DFT results

Crystal, Space group, Case, Functional, Remark, Highest-frequency Γ mode without LO–TO splitting [cm-1], observed
Al₄P₂AsSb, #111, -1.2% uniaxial strain along [110], DFT-PBE, without LO-TO splitting, 392, -
TlAlPAs, #25, -, PET-OMat-S (machine-learned potential), without LO-TO splitting, 385, -
ordered Al₁.₅Ga₀.₅O₃, #8, -, PET-MAD-S 1.6 (machine-learned potential), without LO-TO splitting, 814, -
LaBiAl₂O₆, #164, -, MACE-MPA-0 (machine-learned potential), without LO-TO splitting, 810, -
SiCl₃, #12, +6.75% shear strain between [010] and [100], r2SCAN+D3(BJ), without LO-TO splitting, 621, -
FePd, #166, -, SevenNet-0 (machine-learned potential), without LO-TO splitting, 240, -
Ba₂ZrTiO₆, #38, +2% biaxial strain in the (100) plane, rigid-ion Morse (force field), doubtful; without LO-TO splitting, 764, -
D022 TaAl₃, -, -, DFT-PBEsol, "doubtful: differences from other cells or methods may come from unequal k-meshes, smearings or other settings; without LO-TO splitting", 360, -
MoSe₂, -, "nanosheet, +0.5% uniaxial strain in its plane, at right angles to a shortest lattice vector", DFT-PBE, without LO-TO splitting, 341, -
MgSnN2, P3m1, at 16 GPa, DFT-PBEsol, without LO-TO splitting, 713, -
WSe₂, -, nanosheet, PET-MAD-S 1.6+D3(BJ) (machine-learned potential), without LO-TO splitting, 305, -
Zr₂As₃PS₁₂, #6, -, DFT-PBE, without LO-TO splitting, 607, -
heazlewoodite (Ni₃S₂), -, -, MACE-MPA-0 (machine-learned potential), without LO-TO splitting, 275, highest zone-centre phonon = 351 cm⁻¹ (Raman)
rock-salt CdS, Fm-3m, +3% biaxial strain in the (001) plane, DFT-PBEsol, without LO-TO splitting, 192, "CdS (F-43m): highest zone-centre phonon = 246 cm⁻¹ (film, 4.1 nm, 100 K, in situ resonant Raman)"
zinc-blende ZnS, -, +1.5% biaxial strain in the (001) plane, PET-OMat-S (machine-learned potential), without LO-TO splitting, 255, "unstrained ZnS (F-43m): highest zone-centre phonon = 278 cm⁻¹ (at 16 K, by Raman scattering)"
Mg₂TiO₄, #227, on the lattice of Mg2SiO4, DFT-PBE, without LO-TO splitting, 845, "unstrained Mg2TiO4 (alloy, Fd-3m): highest zone-centre phonon = 728 cm⁻¹ (Raman spectroscopy)"